DFT results

- B2 S3 (Cm): r2SCAN formation energy from the elements -0.50 eV per atom [experiment: B2 S3 (phase not stated): formation enthalpy -60.3 kcal/mol (298 K)]
- LiAgAl2 (Fm-3m): r2SCAN formation energy from the elements -0.10 eV per atom
- Al1 Ga1 O3 (R3c): HSE06 formation energy from the elements -2.54 eV per atom
- Cu3 Li1 O2 (Ibam): HSE06 formation energy from the elements -0.87 eV per atom
- LuMg2Ni (Cmcm): r2SCAN formation energy from the elements -0.24 eV per atom
- As4 Cd6 K1 (R3̄m): r2SCAN formation energy from the elements -0.24 eV per atom
- tetragonal TiRh: r2SCAN formation energy from the elements -0.79 eV per atom [experiment: TiRh (phase not stated): formation enthalpy -143 kJ/mol (calorimetry at 1400 K, high-temperature mixing calorimetry)]
- Zr2Re6Pt (Immm): r2SCAN formation energy from the elements -0.07 eV per atom
- Ga1 Mg3 (P6₃/mmc): r2SCAN formation energy from the elements -0.09 eV per atom
- NaLuF4 (I41/amd): r2SCAN formation energy from the elements -3.93 eV per atom
- Cl2 Hg1 (R3̄m): r2SCAN+rVV10 formation energy from the elements -0.82 eV per atom [experiment: Cl2 Hg1 (Pnma): formation enthalpy -0.7749 eV/atom (298.15 K)]
- Mg1 Na1 O4 V1 (Cmcm): r2SCAN formation energy from the elements -2.66 eV per atom
- O3 Sn1 Ti1 (R3m): r2SCAN+rVV10 formation energy from the elements -2.52 eV per atom
- O2 Rb1 Tl1 (R3̄m): HSE06 formation energy from the elements -0.90 eV per atom
- Li2 N2 Th1 (P3̄m1): r2SCAN+rVV10 formation energy from the elements -1.24 eV per atom
- Tc2H (P-31m): r2SCAN formation energy from the elements -0.07 eV per atom
- Ba1 Pt1 Se6 (R3̄): r2SCAN+rVV10 formation energy from the elements -0.76 eV per atom
- Cs2K2Ta4S11 (C2): r2SCAN formation energy from the elements -1.37 eV per atom
- Ag1 Ge1 La1 S4 (Ama2): r2SCAN formation energy from the elements -1.15 eV per atom
- Li1 Lu1 Pd2 (P4/mmm): r2SCAN formation energy from the elements -0.73 eV per atom
- B2 CaPd: r2SCAN formation energy from the elements -0.68 eV per atom
- B1 Be1 Ir1 (P4/nmm): r2SCAN+rVV10 formation energy from the elements -0.42 eV per atom
- Al2 Se4 Zn1 (Fd3̄m): r2SCAN formation energy from the elements -0.95 eV per atom
- C1 Cl1 F1 Mo2 (P3m1): vdW-DF-cx formation energy from the elements -0.82 eV per atom
- Cu3Au-type Pt₃Ge: PBEsol formation energy from the elements -0.26 eV per atom
- Ba4 O12 Sn3 Ti1 (Im3̄m): HSE06 formation energy from the elements -2.50 eV per atom
- Ag1 As1 Bi1 Na5 (P6̄m2): r2SCAN formation energy from the elements -0.44 eV per atom
- tungstenite (WS₂) (P6₃/mmc): optB86b-vdW formation energy from the elements -0.89 eV per atom [experiment: formation enthalpy -259.4 kJ/mol (thermochemical tables)]
- InGaS2 (I4/mcm): rev-vdW-DF2 formation energy from the elements -0.44 eV per atom
- Cl14 Po3 Zr3 (P2): HSE06+D3 formation energy from the elements -1.60 eV per atom
- B2 Li5 (R3̄m): r2SCAN+rVV10 formation energy from the elements -0.09 eV per atom
- Cs3AgAuI5 (Cc): r2SCAN+rVV10 formation energy from the elements -1.11 eV per atom